## Y2GeAs, film, in (010) orientation,, about 11 Å thick, orientation given in the ordered crystal's axes, with scandium in place of the outermost yttrium
optB86b-vdW results
electron work function: 4.55 eV

## Sr2Ca2SbBiO in I4mm, (100) surface, 7.1 Å film
vdW-DF3-opt2 results
remark: doubtful: it includes the strain energy of another functional's geometry
surface energy: 1.02 J/m2

## vacancy-ordered double perovskite Cs2TeBr6 in Fm-3m, neutral point defect Vac_Br, 36-atom host supercell
r2SCAN+D4 results
computed largest energy gap near the Fermi level: 0.828 eV
computed electronic gap between occupied and empty levels: 0.828 eV
lab value: undoped Cs2TeBr6 (Fm-3m): optical gap = 2.68 eV (powder, UV-visible absorption)

## BeAg2GeSe4 in I-4, point defect Bi_Se, 1 in every 16 substituted
HSE06 results
unit cell dimension a: 5.966 Å
lattice constant c: 10.60 Å
average distance from the dopant site to its 4 nearest neighbors: 2.718 Å
atomic volume change ΔΩ/Ω0: 1.973 %

## GaAl3PAs3 in P3m1, point defect Ge_P, 1 in every 4 substituted
r2SCAN results
substitution energy E_sub: 2.37 eV

## UO2F2 in R-3m, sheet, 3 layers
rVV10+SOC results
CBM depth below vacuum: 7.17 eV

## Ca3Pd4Bi2 in C2/m, (001) surface plane, t_film = 8.9 Å
r2SCAN results
electron work function: 2.68 eV

## Mg2Zn3S3Te2 in R3m, (11-20) surface plane, t_film = 8.2 Å
PBEsol results
ionisation energy: 5.61 eV

## Zr4NbPd3, (110) film, about 7 Å thick
HSE06 results
D(E) averaged from about 0.2 eV below to about 0.2 eV above EF: 0.938 states/eV per atom

## CsKNa2Te2 in P-3m1, (10-10) surface plane, t_film = 13.9 Å
MS-PBEl results
CBM depth below vacuum: 2.25 eV

## Mg2Ni3In3 in P63/mcm, neutral Mg interstitial, 32-atom cell, from the pure elements
MACE-MPA-0 (machine-learned potential) results
E_f: -0.03 eV

## Nb2O5 in P-1, point defect Ge_Nb, 1 in every 8 substituted
LDA results
remark: doubtful: it includes the strain energy of another functional's geometry
substitution energy E_sub: 6.63 eV

## Ru2Ir3Co2 in C2/m, (100) surface plane, t_film = 8.7 Å
vdW-DF-cx results
computed E_gap: 0.00 eV

## CoNi4Cu3 in P3m1, (11-20) surface plane, t_film = 6.2 Å
HSE06 results
computed E_gap: 0.00 eV

## MnAl in Pm-3m, point defect Zn_Mn, 1 in every 16 substituted
HSE06 results
substitution energy E_sub: 0.46 eV

## Hf4ZrSe8Te2 in Cm, atomically thin sheet, 1 ML
HSE06+D3(BJ) results
remark: doubtful: this k-mesh is coarse for a metal
CBM depth below vacuum: 4.84 eV